Simulation summary

DFT-PBE predicts that C15 ErPt2 has a crystallographic density Dx of 16.49 g/cm³, an energy relative to competing phases of 35 meV per atom and a total density of states (TDOS) at EF of 0.60 per eV per atom.
r²SCAN+U gives Ag3Ni2F7 (Imm2) a formation enthalpy of -1.7 eV atom⁻¹.
DFT-r2SCAN predicts that CuSbF7 (Imma) has a crystallographic density Dx of 3.74 g/cm³, an energy relative to competing phases of -13 meV per atom and an E_coh of 3.66 eV atom⁻¹.
DFT-r2SCAN predicts that orthorhombic perovskite strontium molybdenum trioxide (Imma) has a magnetic moment of 0.0 Bohr magnetons per atom.
DFT-HSE06 predicts that PbAc2MnO6 (P21/c) has a calculated Eg of 1.9 eV.
an optimally tuned hybrid (PBE-based, with a spin-orbit correction) predicts that Pb2ZnWO6 (lead zinc tungstate) (Cm) has a calculated direct–fundamental bandgap difference (optimally tuned hybrid functional) of 0.03 eV.
r²SCAN+U fit to orders, Monte Carlo gives KNiO2 (P212121) (transition: Néel) a T_N (fit to magnetic configurations) of 483 K.
DFT-r2SCAN gives Na4Ta5W4H12 (I4/mmm) a crystallographic density Dx of 10.57 g/cm³, an E_coh of 4.31 eV atom⁻¹ and a total density of states (TDOS) at EF of 0.132 per eV per atom.
DFT-r2SCAN gives half-Heusler TaIrGe a calculated Eg of 1.2 eV. Experiment gives it a band gap of 1.64 eV (cubic half-Heusler (LiAlSi-type), ceramic, 300 K, UV-vis diffuse reflectance).
DFT-r2SCAN gives K3P (P63/mmc) a calculated Eg of 0.6 eV.
DFT-r2SCAN gives Pt4SbTe3Cl (R-3m) a magnetic moment of 0.0 Bohr magnetons per atom.
r²SCAN linear response, Monte Carlo gives Fe3CrO6 (R-3) (transition: Curie) a TC (linear response) of 819 K.
vdW-DF3-opt2 predicts that HoMg3Au4 (Im-3m) has a crystallographic density Dx of 11.17 g/cm³, an energy relative to competing phases of 76 meV per atom and a total density of states (TDOS) at EF of 0.53 per eV per atom.
DFT-PBE gives Ti2Ni (Fddd) a magnetic moment of 0.0 Bohr magnetons per atom.
DFT-r2SCAN predicts that LiFe4GaO8 (R3m) has a calculated minimum direct band gap of 1.30 eV.
r²SCAN+U+rVV10 predicts that BaLaMnO4 (P4/nmm) has a magnetic moment of 0.6 Bohr magnetons per atom.
DFT-PBE gives NdOs2B2 (Fddd) a K0 of 195 GPa.
r²SCAN+U predicts that SrMnTc2O6 (Pmn21) has a magnetic moment of 0.0 Bohr magnetons per atom.
DFT-PBE gives Mn3Co3SiAs2 (P-62m) a mean atomic volume of 13 A^3/atom.
DFT-r2SCAN predicts that Pb2CdRuO6 (C2/m) has a crystallographic density Dx of 8.91 g/cm³, an energy relative to competing phases of 48 meV per atom, an E_coh of 4.17 eV atom⁻¹ and a total density of states (TDOS) at EF of 0.20 per eV per atom.
r²SCAN+rVV10 gives Ac3SnS3 (C2) a crystallographic density Dx of 7.40 g/cm³, an energy relative to competing phases of 33 meV per atom and an E_coh of 5.50 eV atom⁻¹.
DFT-r2SCAN gives Mg2FeIr5B2 (P4/mbm) a crystallographic density Dx of 14.07 g/cm³, an energy relative to competing phases of -53 meV per atom, an E_coh of 6.10 eV atom⁻¹ and a total density of states (TDOS) at EF of 0.27 per eV per atom.
DFT-r2SCAN predicts that Li3BeH5 (P-43m) has a crystallographic density Dx of 0.78 g/cm³, an energy relative to competing phases of 68 meV per atom and an E_coh of 2.56 eV atom⁻¹.
DFT-PBE gives Ni2CoF6 (P312) a calculated Eg of 0.8 eV.